formula & space group & system & measured & functional & remark & result \\
\hline
W3Ag & Cmmm & (010) surface, 6.6 Å film & - & r2SCAN+rVV10 & - & work function 4.86 eV \\
Se$_3$TeTiW & - & atomically thin sheet & - & WC & doubtful & work function 5.16 eV \\
Ga10AlInP10As2 & P1 & neutral As interstitial, 24-atom cell & - & revPBE & doubtful & total spin moment per cell 0.334 Bohr magnetons; largest atomic spin magnetic moment 0.043 Bohr magnetons \\
AuNi$_2$Sn & Fm$\bar{3}$m, No. 225 & (110) face, slab thickness = 8.6 Å & - & DFT-PBE & - & calculated band gap E$_g$ 0.00 eV \\
fluorite-type nickel disilicide & - & (111) face, slab thickness = 15.6 Å & NiSi2 (Fm-3m): work function 5.03 eV & DFT-PBE & - & work function 4.58 eV \\
AlGa$_2$In$_3$Se$_4$Te$_2$ & - & atomically thin sheet & - & r2SCAN+rVV10 & - & hole effective mass m$_h$* harmonically averaged over directions 0.274 mₑ; E$_{mix}$ (reference: In$_3$Ga$_3$Se$_4$Te$_2$ and In$_3$Al$_3$Se$_4$Te$_2$ sheets of the same type) -3.316 meV per atom \\
TiSnPt2S2Se6 & Cm & - & - & rev-vdW-DF2 & doubtful: the gap is so narrow that the bands may be crossed or inverted & calculated band gap E$_g$ 0.14 eV \\
NiRu & R$\bar{3}$m, No. 166 & (11$\bar{2}$0) face, slab thickness = 9.1 Å & - & DFT (r2SCAN) & - & surface formation energy 2.78 J/m2 \\
1T-TiSe2 & P-3m1 & neutral Se interstitial, 27-atom cell, Ti-rich & - & PBE+D3(BJ) & - & formation enthalpy 4.30 eV \\
AlCuI$_4$ & C2/m, No. 12 & - & - & PBE+D3(BJ) & - & E$_{form}$ -0.68 eV atom⁻¹ \\
RuCoGeSi & P21 & (100) surface, 13.9 Å film & - & DFT-PBE & - & N(E) within ~0.2 eV of E$_F$ 0.580 states/eV per atom; spin polarization near the Fermi level -4.45 %; largest atomic spin magnetic moment 0.637 Bohr magnetons \\
Rh2O3 & R-3c & neutral H interstitial, 40-atom cell, O-rich & - & DFT-PBE & - & formation enthalpy 1.09 eV \\
LaBiOSe2 & P4/nmm & (100) surface, 8.2 Å film & - & HSE06@PBE & - & calculated band gap E$_g$ 1.52 eV \\
B$_2$CoFe & Pmn2$_1$, No. 31 & (100) face, slab thickness = 9.0 Å & - & DFT-PBE & - & surface formation energy 2.99 J/m2 \\
Au$_3$Cd & Pm$\bar{3}$m, No. 221 & (111) face, slab thickness = 7.3 Å & - & WC & doubtful: it includes the strain energy of another functional's geometry & surface formation energy 0.93 J/m2 \\
CFeO$_2$Sr & P4/mmm, No. 123 & - & - & DFT-PBEsol & - & N(E) within ~0.4 eV of E$_F$ 0.415 states/eV per atom; spin polarization near the Fermi level -19.94 %; largest atomic spin magnetic moment 1.877 Bohr magnetons \\
Pb$_2$STe & R$\bar{3}$m, No. 166 & $\mathrm{Cl_{Te}}$ center, 1 out of 7 & - & DFT-PBEsol & - & energy of substitution -0.50 eV \\
galena (lead sulfide) & - & (110) face, slab thickness = 10.6 Å & - & DFT-PBE & - & surface formation energy 0.46 J/m2 \\
B2 ruthenium aluminide & Pm$\bar{3}$m, No. 221 & (110) face, slab thickness = 8.5 Å & - & DFT-PBE & - & N(E) within ~0.2 eV of E$_F$ 0.910 states/eV per atom \\
Hg$_4$Se$_5$Zn & R3m, No. 160 & - & - & PET-OMAD-S (machine-learned potential) & - & lowest optical-branch frequency at the BZ center (negative for an imaginary mode) 16.75 cm-1 \\
alpha-molybdenum ditelluride & - & neutral $\mathrm{F_{i}}$ center, biaxially strained by +2% in the (0001) plane, supercell of 24 atoms, tellurium-rich & - & PET-MAD-S 1.6 (machine-learned potential) & doubtful: it includes the strain energy of another functional's geometry & formation enthalpy -0.97 eV \\
carbon (C) & Fd$\bar{3}$m, No. 227 & (111) face, slab thickness 18.5 Å, H-passivated & - & DFT-PBEsol & - & conduction band minimum below the vacuum level 0.77 eV \\
calcite-type gallium borate & - & $\mathrm{Cd_{B}}$ center, 1 out of 8 & - & PBEsol+U & - & total spin moment per cell 1 Bohr magnetons; largest atomic spin magnetic moment 0.181 Bohr magnetons \\
CdZnSe2 & Pmc21 & - & - & DFT-PBEsol & - & mean atomic volume 25.0 Å^3/atom \\
Al$_6$As$_3$NP$_2$ & P31m, No. 157 & - & - & GFN1-xTB (tight binding) & - & Voigt–Reuss–Hill shear modulus 31.59 GPa; VRH-averaged elastic modulus E 82.50 GPa; maximum zone-centre phonon frequency ω$_{max}$ of the modelled cell 459.0 cm-1; polycrystalline Poisson's ratio ν (Hill average) 0.306; empirical-model Hv 4.770 GPa; longitudinal wave speed c$_L$ in a polycrystal 5.881 km/s \\
HfMgO$_6$SnZn & R3, No. 146 & - & - & DFT-PBEsol & - & v$_t$ (polycrystal) 3.452 km/s; Debye temperature from elastic constants 510.9 K \\
alpha-Bi$_2$O$_5$Se & - & $\mathrm{Ge_{Bi}}$ center (3-fold site), 1 out of 8 & - & r2SCAN+rVV10 & - & total spin moment per cell 1 Bohr magnetons; largest atomic spin magnetic moment 0.364 Bohr magnetons \\
BaO$_6$SbTa & P312, No. 149 & neutral $\mathrm{Sb_{i}}$ center, supercell size: 27 atoms & - & DFT-PBEsol & doubtful: the moment doesn't fit the electron count, so bands are partly filled on this k-mesh & calculated widest DOS gap near the Fermi level E$_F$ 1.293 eV; calculated ε(lowest unoccupied) − ε(highest occupied) 0.000 eV \\
pyrite cobalt disulfide & - & - & ordered moment 0.85 μB (for Co, neutron diffraction) & hybrid DFT (HSE06) & - & largest atomic spin magnetic moment 1.104 Bohr magnetons \\
MoSe$_3$TeW & Pmn2$_1$, No. 31 & atomically thin sheet, thickness 1 layer & - & PBE+D3(BJ) & - & calculated band gap E$_g$ 1.33 eV \\
TiAl4 & Immm & (001) surface, 14.0 Å film & - & DFT-PBE & - & work function 4.64 eV \\
t-lanthanum vanadate & - & $\mathrm{N_{O}}$ center, 12.5% N doping & - & DFT (LDA) & - & total spin moment per cell 1 Bohr magnetons; largest atomic spin magnetic moment 0.846 Bohr magnetons \\